First-principles data

Calculations on lithium metagallate (P4₁2₁2) (same cell size and shape as LiAlO₂) with GGA-PBEsol yield a hole mass (harmonic mean over directions) of 1.878 m_e.

With PET-OMat-S+D3(BJ) (machine-learned potential), we obtain for Bi2Te2Se (R-3m) a volume of 31.6 Å³/atom.

Experiment gives unstrained Ga2O3 (C2/m) a volume of 10.44 Å³/atom (273 K, diffraction). Calculations on β-gallium sesquioxide (under biaxial strain of +2% in the (100) plane) with PET-OMAD-S (machine-learned potential) yield a volume of 10.7 Å³/atom.

Experimentally, NiO (rocksalt, Fm-3m) has a hole mass of 6 m_e. With WC, we obtain for NiO (R-3m) (remark: doubtful) a hole mass (harmonic mean over directions) of 1.002 m_e.